First-principles data

At the vdW-DF3-opt2 level, an ultrathin sheet of SrO4Cl2 (Ccce) (2 layers) shows a theoretical lowest direct bandgap of 2.755 eV. At the HSE06 level, Cu2InAlTe4 (I-4) shows a theoretical lowest direct bandgap of 1.560 eV. According to HSE06, Ag2Se (Pnma) has a theoretical lowest direct bandgap of 0.412 eV. In the lab, Ag2Se (P212121) shows a band gap of 0.2 eV (polycrystal). At the r2SCAN level, In3Ga2P5(010) surface (Imm2) (10.1 Å film) shows a theoretical lowest direct bandgap of 1.490 eV. At the LDA level, Cs2SiH6 (P-3m1) shows a theoretical lowest direct bandgap of 1.921 eV. At the HISS level, a (010) film of Al5P3As2 (about 8 Å thick ({110} on the underlying cubic axes), with N for the outermost As) shows a theoretical lowest direct bandgap of 2.489 eV. At the HSE06 level, RbCaF3 (P4/mbm) shows a theoretical lowest direct bandgap of 8.716 eV. As measured, RbCaF3 (perovskite, Pm-3m) has a band gap of 10.8 eV (impurity luminescence excitation spectrum). According to PBEsol, CaPdBN(100) surface (P4/nmm) (9.3 Å film) (remark: doubtful: the gap is so narrow that the bands may be crossed or inverted) has a theoretical lowest direct bandgap of 0.169 eV.